formula & space group & system & theory & remark & result & measured \\
\hline
NbTi$_3$C$_2$Si$_2$ & Pmm2 & +0.5% (010) biaxial strain & optB88-vdW & - & average DOS within approximately ±0.2 eV of the Fermi level 0.707 states/eV per atom; strain-induced change in total energy 0.782 meV atom⁻¹; average in-plane normal stress (+ tensile, − compressive) 1.450 GPa & - \\
Cd$_3$Al$_2$O$_6$ & R3m & - & PBEsol & - & heat of formation -1.79 eV atom⁻¹ & - \\
SrAgBi & P6$_3$/mmc & - & PET-OMAD-S (machine-learned potential) & - & heat of formation -0.62 eV atom⁻¹ & - \\
MgHg$_2$ZnO$_4$ & Pmmm & under 16 GPa pressure & BLYP & - & average DOS within approximately ±0.2 eV of the Fermi level 0.127 states/eV per atom & - \\
BiPO4 & Cmcm & +0.75% biaxial strain in the (010) plane & mBJ & - & theoretical band gap 5.28 eV & unstrained BiPO4 (phase not stated): optical gap 4.2 eV (Tauc-type extrapolation, hydrothermal powder, UV-Vis diffuse reflectance) \\
Ni$_7$Si$_4$ & P-6m2 & (0001)-plane biaxial strain: +3%, cell clamped out of plane & PBEsol & - & average DOS within approximately ±0.4 eV of the Fermi level 0.525 states/eV per atom; strain-induced change in total energy 31.04 meV atom⁻¹; average in-plane normal stress (+ tensile, − compressive) 14.03 GPa & - \\
CaF2 & P42/mnm & - & PBE+U & without LO-TO splitting & highest-frequency Γ mode without LO–TO splitting 415 1/cm & CaF2 (fluorite, Fm-3m): highest zone-centre phonon 320 cm⁻¹ (Raman spectroscopy) \\
WMoTe4 & P-6m2 & - & rev-vdW-DF2 & without LO-TO splitting & highest-frequency Γ mode without LO–TO splitting 282 1/cm & - \\
H$_2$NiO$_2$ & P-3m1 & -0.75% (0001) biaxial strain & vdW-DF-C09 & - & lowest zone-center optical phonon frequency (negative if imaginary) 332.7 1/cm & - \\
Ba$_3$Cd$_2$As$_4$ & C2/m & +1% (100) biaxial strain & PBE & - & atomic volume 31.0 Å3/atom & unstrained Ba3Cd2As4 (C2/m): volume 29.56 Å³/atom (296 K, diffraction) \\
GaB$_5$N$_5$P & P3m1 & +2.4% (0001) biaxial strain & PBE & - & strain-induced change in total energy 15.55 meV atom⁻¹; average in-plane normal stress (+ tensile, − compressive) 13.18 GPa & - \\
NaBeAs & P6$_3$/mmc & - & PBEsol & - & theoretical band gap 1.32 eV & - \\
CrNiTe$_2$ & P-3m1 & -3% axial strain in the [11-20] direction & PBE & - & average DOS within approximately ±0.2 eV of the Fermi level 0.601 states/eV per atom; average electron speed at the Fermi level 3.973 10⁵ m/s; electron spin polarization in an energy window around E$_F$ 36.39 %; maximum site-projected spin moment 2.627 Bohr magnetons; strain-induced change in total energy 3.580 meV atom⁻¹; uniaxial stress σ (positive in tension) -2.078 GPa & - \\
Ga$_2$NP & P-6m2 & - & rev-vdW-DF2 & - & mass per unit volume 4.269 g/cm^3; ⟨d$_{NN}$⟩ 2.111 Å; a-axis lattice constant 3.656 Å; length of lattice vector c 6.197 Å; average Ga-site bond length (3 nearest neighbors) 2.111 Å & - \\
HfSiC$_2$ & P6$_3$mc & - & r²SCAN & doubtful: it includes the strain energy of another functional's geometry & heat of formation -0.19 eV atom⁻¹ & - \\
GaAl2 & P-3m1 & +3% uniaxial strain along [0001] & PBE & - & mean lateral strain ε$_{lat}$ -0.447 % & - \\
InGa$_5$Al$_2$As$_8$ & Cm & - & PBEsol & - & theoretical smallest direct gap 0.345 eV & - \\
Fe$_4$CoPd$_5$ & P4/mmm & - & EAM (force field) & - & bulk modulus 178 GPa & - \\
LaZr$_3$Si$_4$ & Pm & -0.75% (001) biaxial strain & PBE & - & atomic volume 19.5 Å3/atom & - \\
WAsBr & - & sheet & BLYP & doubtful & E$_{vac}$ − E$_{CBM}$ 4.78 eV & - \\
Cs$_3$AlO$_3$ & P2$_1$/c & under +3% shear between [100] and [010] & PBEsol & doubtful & harmonic mean of the directional hole effective masses 5.657 m_e & - \\
BaFCl & P4/nmm & - & PW91 & - & electron band mass 0.56 m_e & - \\
Ba$_2$PbSnO$_6$ & P4/mmm & -1.5% axial strain in the [100] direction & PBE & - & theoretical band gap 0.00 eV & - \\
Ba$_2$EuBr$_6$ & P4$_2$/mnm & - & PBE+U & - & atomic volume 44.4 Å3/atom & - \\